Calculated properties

Ti3InN2(10-10) (space group P63/mmc) was studied in DFT (r2SCAN), where its r2SCAN molecular adsorption energy of H2 equals -0.24 eV.
Within the study of a defect (r2SCAN, against HSE06's band edges), interstitial Mg in BeCN2 (space group I-4m2) is found to have a ΔEf of the defect at midgap under optimal growth conditions for its formation of 4.06 eV and an interstitial formation energy at mid-gap (elemental reference) of 1.23 eV.
Measurements on Ti5Si3 (P63/mcm) find a shear modulus of 96 GPa (single crystal, Hill average of elastic constants measured by resonance) and a Young's modulus of 234 GPa (single crystal, Hill average of elastic constants measured by resonance). D88 Ti5Si3 was studied in DFT-PBEsol, where its rigidity modulus equals 100 GPa and its Young's modulus of elasticity equals 245 GPa.
MoHf7Zn16O32 (space group C2/m) was studied in r2SCANh (remark: the magnetic order is undecided), where its largest atomic magnetic moment equals 1.13 μB and its magnetization equals 0.03 T.
MoIr3Cs12F28 (space group Immm) was studied in DFT (r2SCAN), where its bulk modulus B0 equals 25 GPa.
Within DFT (r2SCAN), Zr2GeN(10-11) (space group P63/mmc) is found to have a vacuum work function of 3.61 eV.
Ta2CuLiO6 (space group R3) was studied in TASK, where its theoretical E_gap equals 1.48 eV.
Bi3PdTa12O36 (space group P1) was studied in HSEsol, where its theoretical E_gap equals 2.48 eV.